Calculated properties

- fcc Pd: DFT-PBE c44 63.07 GPa [measured: C44 = 71.37 GPa (single crystal, 293 K, ultrasonic)]
- AlAsGaSb (space group P3m1, No. 156): PET-MAD-S 1.6 (machine-learned potential) c44 27.67 GPa, ν (Hill average) 0.258, estimated Vickers hardness (empirical correlation) 4.901 GPa, polycrystalline P-wave velocity 4.623 km s⁻¹, aggregate shear-wave velocity VS 2.640 km s⁻¹, Debye temperature ΘD from the average sound velocity 294.2 K
- BrCs2I5Ti (space group I4mm, No. 107): PET-OMAD-S (machine-learned potential) c44 8.30 GPa
- NiRh5 (space group P-6m2, No. 187): PET-OMat-S (machine-learned potential) c44 54.15 GPa, ν (Hill average) 0.336, polycrystalline P-wave velocity 5.407 km s⁻¹, aggregate shear-wave velocity VS 2.685 km s⁻¹, Debye temperature ΘD from the average sound velocity 375.3 K
- As4In3Tl (space group P3m1, No. 156): SevenNet-0 (machine-learned potential) c44 13.64 GPa
- N6Nb2Ta2WZr (space group P-6, No. 174): PET-OMat-S (machine-learned potential) c44 172.2 GPa, ν (Hill average) 0.263, polycrystalline P-wave velocity 6.784 km s⁻¹, aggregate shear-wave velocity VS 3.849 km s⁻¹, Debye temperature ΘD from the average sound velocity 560.1 K
- rock-salt TiN (space group Fm-3m): DFT-PBEsol c44 171.0 GPa [measured: C44 = 170 GPa (cubic)]
- fcc Ir (space group Fm-3m, No. 225): DFT (r2SCAN) c44 264.8 GPa [measured: C44 = 270 GPa (0 K)]